Computed values

Within DFT (r2SCAN), trigonal H2 La2 Se1 (No. 164) is found to have a volume of 20.5 A^3/atom.

AsH3 on a Ge–Ge dimer of Si(100) at +3% strain was studied in CCSD(T) embedded in MP2, where its molecular adsorption energy (positive if bound) equals 0.583 eV, its activation energy for hydrogen transfer equals 0.535 eV, its binding energy of the dissociated molecule equals 2.31 eV and its exothermicity of the dissociation step equals 1.73 eV.

Within DFT (r2SCAN), LuScO2Cl2 (P2/m) is found to have a net magnetization of 0.00 μB/atom.

Within our DFT code (PBEsol), Si: the Si(001) surface with 1 B, 2 Cl and 1 H added, structure 5a9f61 is found to have an energy relative to the starting structure of -1.09 eV.

BaIr2GeSi (I4mm) was studied in DFT (r2SCAN), where its net magnetization equals 0.00 μB/atom.

Within vdW-DF3-opt2, hexagonal Cs1 I1 O6 Sb4 (No. 191) is found to have a net magnetization of 0.00 μB/atom.

nitrogen-doped ZnO with a dopant concentration of 10^18.3 cm⁻³, grown at 700 °C with anion share 0.9 and a hydrogen partial pressure of 10^−0.5 bar was studied in our DFT code (r²SCAN) (remark: hydrogen from H2 or its compound with the anion, whichever gives it the lower chemical potential; an upper limit), where its log10 dopant solubility [cm^-3] equals 10.00.

Within DFT (r2SCAN), monoclinic Ba5 O10 Ta2 (No. 5) is found to have a volumetric mass density of 7.20 g/cm³ and an energy of cohesion of 6.37 eV atom⁻¹.

pyrochlore Sm<sub>2</sub>Ti<sub>2</sub>O<sub>7</sub> was studied in hybrid DFT (HSE06) (remark: 4f levels left out), where its calculated energy band gap equals 4.49 eV. Experiment gives Sm2Ti2O7 (Fd-3m) an optical gap of 3.8 eV (pyrochlore, powder, 298 K, direct, UV-visible absorption Tauc plot).

the hexagonal Nb1 S2 Sn1 (0001) surface (No. 194) was studied in DFT (r2SCAN), where its E<sub>surf</sub> equals 0.43 J m⁻².

the monoclinic Bi1 Cl6 Tl1 (010) surface (No. 12) was studied in vdW-DF3-opt2, where its E<sub>surf</sub> equals 0.12 J m⁻².

Within VASP (PBEsol with hybrid band edges), zinc-doped GaSb with a dopant concentration of 10^18.2 cm⁻³, annealed at 350 °C after growth at 700 °C, an anion share of 0.6 and a hydrogen partial pressure of 10^−3 bar (remark: in holes, at the solubility limit) is found to have a log10 of the doping limit in cm⁻³ of 20.36.

Within r²SCAN+U, La2MgNiO6 (R-3) is found to have a formation energy per atom of -2.83 eV atom⁻¹.

Within VASP (PBEsol) with Borisov's relation, 30 nm grain size Cu–0.5% Zr with Σ5(310) CSL boundaries is found to have an intragranular solute concentration of 0.124 at% and an energy of the segregated relative to the unsegregated state of -1.75 eV.

BP with 10^19.6 beryllium dopant atoms per cubic centimetre, synthesized at 1100 °C with the anion share set to 0.35 was studied in VASP (PBEsol with hybrid band edges), where its base-10 logarithm of the hole concentration per cm³ equals 19.59, its log10 dopant solubility [cm^-3] equals 19.08 and its supersaturation Δμ equals 0.294 eV.

Within PBE0, Ag2BeCl4 (Fd-3m) is found to have a formation energy per atom of -0.96 eV atom⁻¹.

orthorhombic Be1 Cd1 O2 (No. 33) was studied in G0W0@r²SCAN, where its calculated fundamental band gap from G₀W₀ equals 3.38 eV.

Within DFT (r2SCAN), triclinic Cs4 H2 Mo3 O12 (No. 2) is found to have a volumetric mass density of 4.00 g/cm³, a decomposition energy ΔE<sub>d</sub> (compound minus competing phases) of 21 meV per atom and an energy of cohesion of 4.85 eV atom⁻¹.

Interstitial H in MoGaAl4 (C2221) was studied in DFT (r2SCAN), where its binding energy of an extra hydrogen atom to the host lattice equals -0.72 eV, its volume change on inserting one H atom equals 3.0 Å³ and its change in total magnetization of the cell upon insertion of one H atom equals 0.00 μ_B.

cubic As1 Li2 Pt1 (No. 216) was studied in r²SCAN+rVV10, where its calculated energy band gap equals 0.00 eV.

Within DFT-PBE, cubic Ac1 Ir1 (No. 221) is found to have a volume of 25.6 A^3/atom.

Ba2SrH6 (P-62m) was studied in DFT (r2SCAN), where its formation energy per atom equals -0.64 eV atom⁻¹.

RbPaO3 (Pm-3m) was studied in hybrid DFT (HSE06), where its calculated smallest direct band-gap energy E<sub>g</sub>,dir equals 5.26 eV.

Within Quantum ESPRESSO (PBE, equivalent core), the H–Si(O)(O)–O–Si–CCH dimer under −2% strain is found to have a ΔE<sub>B</sub>(O 1s) of -0.19 eV and a right-atom Si 2p BE shift of 1.66 eV.

Within DFT (r2SCAN), orthorhombic F4 Li2 Ni1 (No. 65) is found to have a largest atom-resolved magnetic moment of 1.69 μ_B, a μ_0M_s of 0.00 T and an energy of the lowest non-ferromagnetic order relative to the ferromagnetic state of -1 meV per magnetic atom.

rhombohedral Al2 Ga7 O15 Sc1 (No. 148) was studied in DFT (r2SCAN), where its static dielectric constant for point-charge screening equals 13.9.

cubic Al7 Ca6 Cu16 (No. 225) was studied in DFT (r2SCAN), where its formation energy per atom equals -0.24 eV atom⁻¹.

Substitutional N on the O site (N<sub>O</sub>) in monoclinic Ag1 O8 Sb1 V2 (No. 12) was studied in the study of a defect (r²SCAN, against HSE06's band edges), where its defect formation energy E<sub>f</sub> (E<sub>F</sub> at midgap, most favorable chemical potentials) equals 3.87 eV, its defect luminescence band maximum equals 1.08 eV and its defect capture barrier E<sub>b</sub> (classical) equals 0.64 eV.

Within r²SCAN+rVV10, the trigonal Ag1 Al1 Se2 (01-11) surface (No. 156) is found to have an E<sub>surf</sub> of 0.41 J m⁻².

Within DFT (r2SCAN), Cu2RhIrO4 (R-3m) is found to have a volumetric mass density of 8.42 g/cm³, a decomposition energy ΔE<sub>d</sub> (compound minus competing phases) of 94 meV per atom and an energy of cohesion of 4.64 eV atom⁻¹.

CaRh2B2 (Fddd) was studied in DFT (r2SCAN), where its net magnetization equals 0.00 μB/atom.

Within r²SCAN+rVV10, CaAuBi (F-43m) is found to have a volume of 27.0 A^3/atom. As measured, CaAuBi (F-43m) has a volume of 26.80 Å³/atom (diffraction).